SevenNet-0 (machine-learned potential) gives ordered Hg₀.₅Cd₀.₅S₀.₇₅Se₀.₂₅ (space group P3m1, trigonal) ((11-20) biaxial strain, ε = -1.5%) a total energy per atom referenced to zero strain of 2.254 meV atom⁻¹ and a half-trace of the in-plane stress tensor (compression negative) of -0.859 GPa.
GFN1-xTB (tight binding) gives CuAu-ordered In₀.₅Ga₀.₅P (space group P-4m2, tetragonal) a V/N of 24.1 Å³ per atom.
DFT-PBE gives Zn₆TeSe₅ (space group R32, rhombohedral) a ρ of 6.171 g cm⁻³, a mean nearest-neighbour distance of 2.631 angstrom, an a-axis length of 6.732 angstrom, a c of 18.82 angstrom and a mean distance d_avg of the 8 nearest atoms from the Zn site of 2.843 angstrom.
DFT-PBE gives LiRhAl2 (space group Fm-3m) an E_form of -0.71 eV/atom.
PW91 predicts that PdSi (space group P6₃/mmc, hexagonal) has an E_form of -0.35 eV/atom. Experiment gives PdSi (Pnma) a formation enthalpy of -57.8 kJ/mol, or -0.3 eV/atom.
DFT-PBE gives ZnZr₃ (space group Pmm2, orthorhombic) a V/N of 21.1 Å³ per atom.
GFN1-xTB (tight binding) predicts that InGa2As3 (space group P3m1) has a V/N of 24.5 Å³ per atom.
DFT (r2SCAN) predicts that half-Heusler BiNiLu has a min. optical phonon freq. at Γ (imag. as negative) of 131.0 cm-1.
DFT-PBEsol predicts that Ag₃Ni (space group P4/mmm, tetragonal) (uniaxial [110] strain of -0.5%) has a V/N of 15.0 Å³ per atom.
DFT-PBEsol gives CrCuO₂ (space group C2/m, monoclinic) (uniaxial [001] strain of +2.4%) a me* of 0.90 m_e.
DFT-PBE gives LaScS3 (space group P3m1) an E_form of -1.94 eV/atom.
MACE-MPA-0 (machine-learned potential) gives B₂AlAs₃ (space group P3m1, trigonal) an E_form of 0.02 eV/atom.
DFT-PBE predicts that GaP has a V/N of 20.9 Å³ per atom. When it is measured, the volume is 20.24 Å³/atom (diffraction).
TPSS gives Al₂InBN₄ (space group P3m1, trigonal) a computed min. direct gap of 0.982 eV.
WC gives NiPtCo₂Si₄ (space group Pm, monoclinic) ((001) biaxial strain, ε = -1%) an electronic density of states near the Fermi level (within about 0.2 eV) of 0.256 states/eV per atom.
PET-OMat-S (machine-learned potential) predicts that Al₇Ru₂Nb₃ (space group Fmmm, orthorhombic) has a min. optical phonon freq. at Γ (imag. as negative) of 55.28 cm-1.
DFT (LDA) gives PtMnGe (space group P6₃/mmc, hexagonal) (treated as non-magnetic) (remark: doubtful) an electronic density of states near the Fermi level (within about 0.4 eV) of 1.618 states/eV per atom.
DFT-PBE predicts that Co₇PtGe₇Si (space group Cm, monoclinic) has an electronic density of states near the Fermi level (within about 0.4 eV) of 0.584 states/eV per atom.
PBE+D3(BJ) gives Bi₂SnPb (space group R3m, rhombohedral) an electronic density of states near the Fermi level (within about 0.2 eV) of 0.343 states/eV per atom and an average vF of 3.440 10⁵ m/s.
DFT-PBE gives RuZrPBr (space group Pmm2, orthorhombic) (remark: doubtful) an electronic density of states near the Fermi level (within about 0.2 eV) of 0.307 states/eV per atom.
SevenNet-0 (machine-learned potential) gives HfZrGe2O8 (space group C2/m) (remark: without LO-TO splitting) a highest optical phonon frequency at Γ of 721 cm-1.
DFT (LDA) gives Sn₃WSTe₇ (space group Pm, monoclinic) an electronic density of states near the Fermi level (within about 0.4 eV) of 0.542 states/eV per atom.
DFT (r2SCAN) predicts that MoP (space group P-6m2) (-1% biaxial strain in the (10-10) plane) has a min. optical phonon freq. at Γ (imag. as negative) of 406.0 cm-1.
DFT-PBE predicts that La2YLuO6 (space group P3m1) has a computed energy band gap of 3.45 eV.
DFT-PBE gives spinel In₂CdO₄ (space group Fd-3m, cubic) ((110) biaxial strain, ε = -2%) a total energy per atom referenced to zero strain of 7.313 meV atom⁻¹ and a half-trace of the in-plane stress tensor (compression negative) of -4.011 GPa.
rev-vdW-DF2 gives ordered Sn₀.₅Ge₀.₅O (space group P4/nmm, tetragonal) a V/N of 16.0 Å³ per atom.
DFT (r2SCAN) gives K2OsI5Br (space group I4mm) a net spin moment of 0.22 μ_B/atom.
DFT-PBE gives CuScS₂ (space group P3m1, trigonal) a computed min. direct gap of 1.495 eV. In experiments on it, the smallest direct gap is 2.3 eV (optical absorption).
r2SCAN+D3(BJ) predicts that Sb₂STe₂ (space group Cm, monoclinic) (at a pressure of 1.5 GPa) has a distance from Sb to its farthest first-shell neighbor of 3.184 angstrom and a (V − V0)/V0 of -5.997 %.
mBJ gives Nb₂LiAgO₆ (space group R3, rhombohedral) (in the NaLiNb₂O₆ lattice) (remark: doubtful) a me* of 1.86 m_e.
DFT-PBE predicts that cubic AlP (uniaxial [110] strain of +2.4%) has a directional harmonic mean hole mass ⟨1/mh*⟩⁻¹ of 0.344 m_e, a total energy per atom referenced to zero strain of 4.491 meV atom⁻¹ and a uniaxial stress (tension positive) of 2.853 GPa.
DFT-PBE gives Co₆Fe₆ErB₆ (space group R-3m, rhombohedral) a V/N of 9.9 Å³ per atom.